Simulation summary

With PBEsol, we obtain for tetragonal ZrV₂C₃ (I4/mmm) a softest optical mode frequency at q = 0 (negative if unstable) of 208.3 1/cm.
With PET-OMAD-S (machine-learned potential), we obtain for tetragonal ZrTiNi₂Sn₂ (P-4m2) a Voigt–Reuss–Hill shear modulus of 69.27 GPa, a Hill-averaged Young's modulus of 174.4 GPa, a maximum zone-centre vibrational frequency of the computational cell of 259.8 1/cm, a ΔE_mix vs. F-43m TiNiSn and F-43m ZrNiSn of 15.79 meV per atom, a VRH Poisson's ratio of 0.259 and a polycrystalline longitudinal sound velocity of 5.265 km/s.
With PBE, we obtain for AgAl (P-6m2) a density of electronic states g(E) within roughly 0.2 eV on either side of the Fermi level of 0.258 states/eV per atom and a Fermi-surface average of v_F of 9.910 10⁵ m/s.
With PBE, we obtain for trigonal CoCuAl₃ (P3m1) a ΔH_f of -0.40 eV atom⁻¹.
With PBEsol+D3(BJ), we obtain for cubic Li₃Sb (+3.6% shear, axes [001] and [110]) a hole effective mass m_h* harmonically averaged over directions of 0.278 m_e, a strain energy of 3.895 meV per atom and a σ_shear of 2.173 GPa.
Calculations on NiSi3P4 (I-42m) (-3% biaxial strain in the (001) plane) with PBEsol yield an a-axis lattice constant of 5.008 Å, a c of 10.65 Å, a density of 3.317 g cm⁻³, an average nearest-neighbor distance ⟨d_NN⟩ of 2.171 Å, a smallest first-neighbour distance of silicon of 2.234 Å and a distance from silicon to the furthest atom in its first coordination sphere of 2.254 Å. In experiments on unstrained NiSi3P4 (tetragonal famatinite type, I-42m), a = 5.155, c = 10.345 Å (300 K, powder XRD).
Calculations on Cu3Au-type HfRh₃ ((001) in-plane biaxial strain of -3.6%) with MACE-MPA-0 (machine-learned potential) yield a strain energy of 38.16 meV per atom and an average in-plane normal stress (+ tensile, − compressive) of -11.84 GPa.
Calculations on InGaN2 (R-3m) (+2% uniaxial strain along [0001]) with PBEsol yield a bulk elastic modulus of 189 GPa.
Calculations on α-AlH₃ (at 20 GPa) with PBEsol yield a hole effective mass m_h* harmonically averaged over directions of 0.589 m_e, a Voigt–Reuss–Hill shear modulus of 79.81 GPa, a Hill-averaged Young's modulus of 195.4 GPa, an elastic constant C11 of 221.7 GPa and an elastic constant C12 of 52.91 GPa.
Calculations on MgAl₂O₄ spinel (under uniaxial strain of -3% in the [001] direction, other dimensions fixed) with LAK yield a theoretical smallest direct gap of 6.703 eV.
With WC, we obtain for ZnO (under uniaxial strain of +2.25% in the [0001] direction, other dimensions fixed) a softest optical mode frequency at q = 0 (negative if unstable) of 85.01 1/cm.
With PET-OMAD-S (machine-learned potential), we obtain for orthorhombic ScGa₂AlN₄ (Cmmm) (remark: without LO-TO splitting) a maximum zone-center phonon frequency (no LO-TO splitting) of 651 1/cm.
With PET-OMAD-S (machine-learned potential), we obtain for ε-ZrH₂ (I4/mmm) (remark: without LO-TO splitting) a maximum zone-center phonon frequency (no LO-TO splitting) of 1250 1/cm.
With PBEsol, we obtain for BaMg2Sb2 (C2/m) a Voigt–Reuss–Hill shear modulus of 25.76 GPa, a Hill-averaged Young's modulus of 63.50 GPa, a VRH Poisson's ratio of 0.233, a polycrystalline longitudinal sound velocity of 4.050 km/s, a v_t (polycrystal) of 2.391 km/s and a Debye characteristic temperature from elastic data of 249.3 K.
Calculations on rhombohedral MoSiC₂ (R3m) with PBEsol yield a ΔH_f of 0.28 eV atom⁻¹.
Calculations on Li2CN2 (I4/mmm) (+1.5% biaxial strain in the (001) plane) with LDA yield a mean atomic volume of 11.3 Å³/atom. As measured, unstrained Li2CN2 (I4/mmm) has a volume of 11.78 Å³/atom (diffraction).